Computed values

Compound  Symmetry  System  Method  Remark  Result  expt.
TiCu3 (0001) surface  P63/mmc, #194  8.3 Å thick  HISS  -  N(E) within ~0.2 eV of E_F 0.641 states/eV per atom  -
MgPt2In  P4/mmm, #123  Fe substituting for Pt, 1 in every 16 substituted  SevenNet-0 (machine-learned potential)  -  substitution energy E_sub 1.6 eV  -
Ir4Pt5  I4/mmm  -  r2SCAN+SOC  -  N(E) within ~0.2 eV of E_F 1.435 states/eV per atom  -
RbK4CuSb2 (11-20) surface  R-3m, #166  11.8 Å thick  DFT-r2SCAN  -  ionization energy 2.5 eV  -
TiPtIn  P-62m  -  MACE-MPA-0 (machine-learned potential)  -  V/N 18 Å³/atom  -
FeZn2  Cmcm, #63  -  r2SCAN+rVV10  -  net spin moment 0.8 μB/atom  -
BaLaAuTe3  Cmcm, #63  neutral La-on-Au antisite, 36-site supercell  LC-ωPBE  -  total magnetization of the cell 2 Bohr magnetons; largest atomic spin magnetic moment 0.603 Bohr magnetons  -
Sc4Rh2Ga  R-3m  -  DFT-HSE06  -  N(E) within ~0.2 eV of E_F 0.402 states/eV per atom  -
KTaO3  C2/m  neutral K vacancy, 30-atom cell  DD-RSH-CAM  -  calculated ε(lowest unoccupied) − ε(highest occupied) 5.062 eV; total magnetization of the cell 1 Bohr magnetons; largest atomic spin magnetic moment 0.552 Bohr magnetons  -
LiMgCu12Al2  Imm2, #44  -  PET-OMAD-S (machine-learned potential)  -  B_0 122 GPa  -
Chevrel phase CaMo6S8  -  Cl substituting for S (next to 1 Ca and 3 Mo), 1 in every 16 substituted  DFT-r2SCAN  -  substitution energy E_sub -0.4 eV  -
Sb2SeTe2  P-1  sheet, 2 layers  DFT (LDA)  -  ionization energy 5.2 eV  -
HfTiGe (0 0 1) surface  I4/mmm, #139  22.1 Å thick  DFT-r2SCAN  -  work function Φ 3.3 eV  -
NiVO4  C2/m  (001) surface, 12.0 Å film  DFT-r2SCAN  -  work function Φ 6.8 eV  -
calcium tungsten oxide  I41/a, #88  Sn substituting for Ca, 1 in every 8 substituted  r2SCAN+rVV10  -  substitution energy E_sub 5.7 eV  -
CaNiGa2  Cmcm, #63  -  DFT-r2SCAN  -  N(E) within ~0.2 eV of E_F 0.438 states/eV per atom  -
GeSi2O6  C2/c, #15  -  DFT-HSE06  -  calculated E_g (direct) 6.755 eV  -
ordered Mg0.5Hg0.5Se (1 0 0) surface  Pna21, #33  14.8 Å thick  DFT-r2SCAN  -  ionization energy 6.0 eV  -
Mg3Pt4Zn  C2/m  -  BEEF-vdW  -  N(E) within ~0.4 eV of E_F 0.240 states/eV per atom  -
NbRh5In4 (1 1 0) surface  P4/mmm, #123  8.6 Å thick  DFT-HSE06  doubtful: it includes the strain energy of another functional's geometry  surface energy σ 1.5 J/m²  -
In3Al4As7  Cm  neutral As vacancy (site 5 of 7), 42-atom cell, from the pure elements  DFT (LDA)  doubtful: it includes the strain energy of another functional's geometry  defect formation energy 2.6 eV  -
Ti2Nb5Pd  I4/mmm  -  r2SCAN-L  -  N(E) within ~0.4 eV of E_F 1.447 states/eV per atom  -
ordered Zr0.5Ti0.5Se2  P2/m, #10  -  rev-vdW-DF2  -  V/N 23 Å³/atom  volume = 23.13 Å³/atom (diffraction)
Hf4TiCrC4  C2/m, #12  neutral vacancy on the C sublattice (next to 1 Cr, 3 Hf and 2 Ti), 30-atom supercell, referenced to the pure elements  PET-OMat-S (machine-learned potential)  -  defect formation energy 1.7 eV  -
zinc-blende gallium(III) nitride  F-43m, #216  Cr substituting for Ga, x_Cr = 12.5%  DD-RSH-CAM  doubtful: the cells may be in different spin or electronic states, so their differences needn't come from the stated change  calculated widest DOS gap near the Fermi level E_F 2.545 eV; calculated ε(lowest unoccupied) − ε(highest occupied) 0.000 eV  undoped GaN (zincblende, F-43m): band gap = 3.23 eV (298 K)
Cd4GeSe6  Cc, #9  -  DFT-r2SCAN  -  cell length a 13.00 Å; unit-cell parameter b 7.504 Å; c-axis lattice parameter 13.01 Å  -
thortveitite-type YDS  -  Ag substituting for Y, x_Ag = 25%  DFT-r2SCAN  -  total magnetization of the cell 2 Bohr magnetons; largest atomic spin magnetic moment 0.787 Bohr magnetons  -
CaSnTeO6 (11-20) surface  P312, #149  7.9 Å thick  r2SCAN+D3(BJ)-ATM  doubtful: it includes the strain energy of another functional's geometry  surface energy σ 1.6 J/m²  -
AuCu7Sn8  P2/m, #10  Bi substituting for Sn (site 3 of 3), 1 in every 16 substituted  DFT-PBEsol  -  N(E) within ~0.4 eV of E_F 0.337 states/eV per atom  -
CaAuZn3 (1 1 0) surface  Cmcm, #63  5.1 Å thick  DFT-r2SCAN  -  mean distance to the closest neighbouring atom 2.604 Å; film thickness measured between the outermost atomic centers 3.094 Å; shortest interatomic distance d_min 2.532 Å  -
YPt2In  P21/m  (010) surface, 6.5 Å film  SOGGA  doubtful  N(E) within ~0.2 eV of E_F 0.491 states/eV per atom  -
Rh2Ni3  -  (001) film, about 13 Å thick ({110} on the underlying cubic axes)  DFT-HSE06  doubtful  work function Φ 4.4 eV  -